Calculated properties

| Crystal | Symmetry | Theory | Mean atomic volume [Å3/atom] | experimental value |
|---|---|---|---|---|
| rhombohedral RbSn2P3O12 | R-3c | r²SCAN | 13.9 | RbSn2P3O12 (R-3): volume = 13.39 Å³/atom (293 K, diffraction) |